Within SevenNet-0 (machine-learned potential), BaNiO2 [P3121] is found to have an incompressibility of 80 GPa.

NiSi [C2/m] was studied in HSE06 hybrid DFT, where its cell volume per atom equals 11.8 Å³/atom. In experiments on NiSi (Pnma), the volume is 12.09 Å³/atom (diffraction).